## GaAsHBr in Pmn21, No. 31
r2SCAN+rVV10 results
density: 4.13 g/cm³
cohesive energy: 2.91 eV/atom

## rock-salt scandium(III) nitride
HSE06 results
volume: 11.3 Å³/atom
measured: volume = 10.94 Å³/atom (diffraction)